Computed values

compound & space group & case & experimental value & functional & remark & top zone-centre optical mode [cm^-1] \\
\hline
rhombohedral Sn$_3$Y$_5$N$_8$ & R-3m, rhombohedral & - & - & PET-MAD-S 1.6 (machine-learned potential) & without LO-TO splitting & 568 \\
tetragonal WMoO$_6$ & P4mm, tetragonal & -1% (001) biaxial strain & - & PET-MAD-S 1.6 (machine-learned potential) & without LO-TO splitting & 1026 \\
TiMo2CrN4 & P3m1 & - & - & MACE-MPA-0 (machine-learned potential) & without LO-TO splitting & 567 \\
β-brass (ZnCu) & Pm-3m, cubic & +1.5% (111) biaxial strain, out-of-plane dimension fixed & - & LDA & without LO-TO splitting & 231 \\
SnSe & - & isolated sheet, under an in-plane biaxial strain of +3% & - & PBEsol & without LO-TO splitting & 206 \\
PtNi2Ge4 & R-3m & - & - & PET-OMat-S (machine-learned potential) & without LO-TO splitting & 241 \\
rhombohedral BiInCdTe & R3m, rhombohedral & - & - & LDA & without LO-TO splitting & 164 \\
orthorhombic Co$_3$Sr$_2$O$_5$ & Immm, orthorhombic & - & - & MACE-MPA-0 (machine-learned potential) & without LO-TO splitting & 501 \\
willemite-II Si$_3$N$_4$ & - & +1% (001) biaxial strain & unstrained Si3N4 (P63/m): highest zone-centre phonon = 1047 cm⁻¹ (Raman) & PBEsol & without LO-TO splitting & 911 \\
cubic In$_4$Hg$_3$CdLa$_4$Mg$_4$ & P-43m, cubic & - & - & PET-OMat-S (machine-learned potential) & without LO-TO splitting & 171 \\
cubic AlIrZrBe & F-43m, cubic & - & - & WC & without LO-TO splitting & 358 \\
hexagonal In$_3$ScC$_3$ & P6$_3$/mmc, hexagonal & in the unit cell of ScGa$_3$C$_3$ & - & r²SCAN & without LO-TO splitting & 893 \\
tetragonal Pt$_9$Zr$_2$Mg & P4/mmm, tetragonal & - & - & PBEsol & without LO-TO splitting & 289 \\
monoclinic Zn$_4$Hg$_2$SSe$_5$ & Cm, monoclinic & - & - & PET-MAD-S 1.6 (machine-learned potential) & without LO-TO splitting & 294 \\
hexagonal AlPdMg$_2$ & P6$_3$/mmc, hexagonal & - & - & PET-OMat-S (machine-learned potential) & without LO-TO splitting & 309 \\
cubic VRb$_3$Te$_4$ & I-43m, cubic & - & - & PBEsol & without LO-TO splitting & 300 \\
tetragonal NiFeZr$_6$ & I4/mmm, tetragonal & - & - & MACE-MPA-0 (machine-learned potential) & without LO-TO splitting & 163 \\
Hf4Zn2Sn5 & P2/m & - & - & PBEsol & without LO-TO splitting & 208 \\
alpha-tetrathiafulvalene (C$_6$H$_4$S$_4$) & - & pressure: 6 GPa & - & rVV10 & without LO-TO splitting & 3181 \\
orthorhombic SnZnAg$_2$Ba & Imm2, orthorhombic & - & - & PBEsol & without LO-TO splitting & 168 \\
Cd2Zn5S4Se3 & R3m & - & - & PET-MAD-S 1.6 (machine-learned potential) & without LO-TO splitting & 341 \\
tetragonal MgPb$_3$Se$_4$ & I4/mmm, tetragonal & - & - & MACE-MPA-0 (machine-learned potential) & without LO-TO splitting & 200 \\
C40H60N2O6 & P-1 & at 4 GPa & - & rVV10 & without LO-TO splitting & 3189 \\
rhombohedral Ag$_3$Na$_3$As$_2$ & R-3m, rhombohedral & - & - & PBEsol & without LO-TO splitting & 261 \\